Computed values

compound  symmetry  case  functional  remark  mean atomic volume [A^3/atom]  measured
Zr5Al2C3  R-3m  -1.6% uniaxial strain along [0001]  DFT (PBEsol)  -  16.0  -
Mg2AlVO6  Cc, monoclinic  -  PET-OMat-S (machine-learned potential)  -  11.8  -
fluorite-type Al2Cu  -  -  PET-MAD-S 1.6 (machine-learned potential)  -  15.9  Al2Cu (I4/mcm): volume 14.96 Å³/atom (diffraction)
TiTaSi2  Pmm2, orthorhombic  -  DFT (r2SCAN)  -  15.3  -
CrNaO2  R-3m  at 10 GPa  PET-OMat-S (machine-learned potential)  -  11.9  -
CuFeV4O12  P-1, triclinic  uniaxial strain ∥ [100]: +1%  CHGNet 0.3.0 (machine-learned potential)  -  13.5  -
CoWP  Pnma  -  CHGNet 0.3.0 (machine-learned potential)  doubtful: it relaxed to a cell whose proportions differ from the given one's by over 8%  12.2  -
Hf5C3Sn2  C2/m, monoclinic  at a pressure of 3 GPa  PET-OMAD-S (machine-learned potential)  -  15.7  -
ZrSi3O8  C2/m, monoclinic  -  DFT (r2SCAN)  -  8.9  -
C15 ZrCr2  Fd-3m, cubic  -  MACE-MPA-0 (machine-learned potential)  -  15.4  volume 15.65 Å³/atom (diffraction)
cubic perovskite PbSnO3  -  at a pressure of 9 GPa  PET-OMat-S (machine-learned potential)  -  13.3  PbSnO3 (Fd-3m) at ambient pressure: volume 15.39 Å³/atom (diffraction)
ZrMo3N4  P-6m2, hexagonal  ordered P3m1 structure with 6% unlike-atom pairs  PET-MAD-S 1.6 (machine-learned potential)  -  10.6  -
DyNi8Ge5  Pmmn, orthorhombic  -  DFT (PBE)  -  13.9  -
La3TiAl2O9  P4/mmm, tetragonal  uniaxial strain ∥ [110]: +2%  DFT (PBE)  -  11.7  -
CdHgTe2  P3m1, trigonal  -  PET-OMAD-S (machine-learned potential)  -  34.4  -
rocksalt LiF  -  -  r2SCAN+D3(BJ)  -  7.9  volume 8.17 Å³/atom (diffraction)